Task: estimate the r²SCANh result for GaSb$_3$O$_6$ in Cc, #9.
Answer: total magnetic moment per atom 0.00 Bohr magnetons per atom

Task: estimate the r²SCAN+rVV10 result for InSbTe$_2$ in R$\bar{3}$m, #166.
Answer: total magnetic moment per atom 0.00 Bohr magnetons per atom

Q: What does DFT (r2SCAN) give for ZrNiIn in Pmma, #51?
A: The total magnetic moment per atom is 0.00 Bohr magnetons per atom.

Q: What does DFT (r2SCAN) give for YNi$_4$Zn$_8$ in I4/mmm, #139?
A: The total magnetic moment per atom is 0.00 Bohr magnetons per atom.

Q: What does HSEsol give for Ba$_5$Nb$_4$O$_{15}$ in P$\bar{3}$m1, #164?
A: The total magnetic moment per atom is 0.00 Bohr magnetons per atom.

Task: estimate the DFT (r2SCAN) result for Pd2NbAl in Fm-3m.
Answer: total magnetic moment per atom 0.00 Bohr magnetons per atom

Q: What does DFT (r2SCAN) give for Ba$_6$Bi$_6$O$_{17}$ in Immm, #71?
A: The total magnetic moment per atom is 0.00 Bohr magnetons per atom.

Q: What does PBE0 give for Ba2Sc2O5 in Ima2?
A: The total magnetic moment per atom is 0.00 Bohr magnetons per atom.

Task: estimate the DFT (r2SCAN) result for Ti4WC5 in C2/m.
Answer: total magnetic moment per atom 0.00 Bohr magnetons per atom

Task: estimate the DFT (r2SCAN) result for orthorhombic TbCo4Ga in Cmmm (remark: 4f moments left out).
Answer: total magnetic moment per atom 0.00 Bohr magnetons per atom
In experiments on TbCo4Ga (alloy, P6/mmm), the saturation moment per atom is 0.6667 μB (4 K, magnetisation to 9 T).

Task: estimate the DFT (r2SCAN) result for BaMg$_2$P$_2$ in P$\bar{3}$m1, #164.
Answer: total magnetic moment per atom 0.00 Bohr magnetons per atom

Q: What does DFT (r2SCAN) give for Ni$_7$Cu in Fm$\bar{3}$m, #225?
A: The total magnetic moment per atom is 0.58 Bohr magnetons per atom.

Task: estimate the DFT (r2SCAN) result for Ag2MnSiS4 in I-4.
Answer: total magnetic moment per atom 0.00 Bohr magnetons per atom

Task: estimate the DFT (r2SCAN) result for SrIr$_4$Ge$_2$ in P4$_2$/mnm, #136.
Answer: total magnetic moment per atom 0.00 Bohr magnetons per atom

Q: What does HSEsol give for CsRb2LuTe3 in C2/m?
A: The total magnetic moment per atom is 0.00 Bohr magnetons per atom.

Task: estimate the DFT (r2SCAN) result for CuAsS$_2$ in Pnma, #62.
Answer: total magnetic moment per atom 0.00 Bohr magnetons per atom

Q: What does hybrid DFT (HSE06) give for cubic GeTe?
A: The total magnetic moment per atom is 0.00 Bohr magnetons per atom.

Q: What does DFT (r2SCAN) give for Rh$_2$Au in P$\bar{3}$m1, #164?
A: The total magnetic moment per atom is 0.00 Bohr magnetons per atom.

Q: What does DFT (r2SCAN) give for Y$_9$Al$_5$S$_{21}$ in R3, #146?
A: The total magnetic moment per atom is 0.00 Bohr magnetons per atom.

Task: estimate the hybrid DFT (HSE06) result for antiperovskite Mg3AsN in Pm-3m.
Answer: total magnetic moment per atom 0.00 Bohr magnetons per atom

Q: What does r²SCANh give for MgHg2O3 in Cmc21?
A: The total magnetic moment per atom is 0.00 Bohr magnetons per atom.

Task: estimate the DFT (r2SCAN) result for Sc$_7$Au$_2$Se$_2$ in Imm2, #44 (remark: the magnetic order is undecided).
Answer: total magnetic moment per atom 0.19 Bohr magnetons per atom

Task: estimate the DFT (r2SCAN) result for ScAu$_2$ in Imma, #74.
Answer: total magnetic moment per atom 0.00 Bohr magnetons per atom

Task: estimate the DFT (r2SCAN) result for Ag$_2$Ga$_2$Se$_3$S in C2, #5.
Answer: total magnetic moment per atom 0.00 Bohr magnetons per atom